DFT results

HSE06 predicts that Al4SiO8 (C2/m) (-1.2% biaxial strain in the (001) plane) has a theoretical min. direct gap of 6.911 eV, an E(ε) − E(0) of 3.921 meV/atom and an average in-plane normal stress (+ tensile, − compressive) of -5.166 GPa. In the lab, unstrained Al4SiO8 (mullite, Pbam) shows a band gap of 7.7 eV (single crystal, electron energy loss).

HSE06 gives Cs6TaNbTe8 (P-43m) a theoretical min. direct gap of 2.104 eV and a median optical transition energy of 5.331 eV.

HSE06+D3(BJ) gives rhombohedral C3H12AlN (R3m) a theoretical min. direct gap of 6.796 eV.

rev-vdW-DF2 gives trigonal Zr2Hf2SSe7 (P3m1) (-1.5% biaxial strain in the (0001) plane) (remark: doubtful: the gap is so narrow that the bands may be crossed or inverted) a theoretical min. direct gap of 1.000 eV.

HSE06 predicts that tetragonal Be8CoIrAl2 intermetallic (P-4m2) (at 6 GPa) has a theoretical min. direct gap of 0.923 eV and a median optical transition energy of 3.817 eV.

HSE06 gives rhombohedral indium tungsten oxide (In6WO12) (R-3) (+1.5% biaxial strain in the (11-20) plane, other dimensions held) a theoretical min. direct gap of 3.581 eV and an average in-plane normal stress (+ tensile, − compressive) of 5.644 GPa.

HSEsol predicts that orthorhombic GeSiCSn (I212121) (-1% uniaxial strain along [010]) has a theoretical min. direct gap of 1.337 eV.

WC predicts that tetragonal barium zirconium tin oxide (Ba2ZrSnO6) (P4/mmm) has a theoretical min. direct gap of 2.626 eV. Experiment gives BaZr0.5Sn0.5O3 (alloy, Pm-3m) a band gap of 4.2 eV (UV-vis diffuse reflectance at room temperature).

DD-RSH-CAM gives trigonal Ga3Se2S (P3m1) (+1.5% biaxial strain in the (0001) plane, other dimensions held) a theoretical min. direct gap of 1.855 eV.

HSE06 gives trigonal Mg2PbSnSe2Te2 (P3m1) a theoretical min. direct gap of 1.893 eV and a median optical transition energy of 4.569 eV.

WC predicts that monoclinic PdCaSe2O6 (C2/c) has a theoretical min. direct gap of 1.695 eV.

rev-vdW-DF2 gives triclinic C18H10Cl2 (P-1) a theoretical min. direct gap of 1.214 eV.

HSE06 gives SnPb2TeO4Br2 (Amm2) (+1.2% biaxial strain in the (100) plane) a theoretical min. direct gap of 2.481 eV, a hole conductivity effective mass (directional harmonic mean) of 1.197 m_0, an E(ε) − E(0) of 1.526 meV/atom and an average in-plane normal stress (+ tensile, − compressive) of 0.973 GPa.

v2-sregTM predicts that PbSnTe2 (Amm2) has a theoretical min. direct gap of 0.886 eV.

evGW@r2SCAN gives YSbCu2Te4 (P2/m) a theoretical min. direct gap of 1.580 eV and a median optical transition energy of 3.382 eV.

revM11 gives orthorhombic HgLi2SiS2Se2 (Fmm2) a theoretical min. direct gap of 7.083 eV.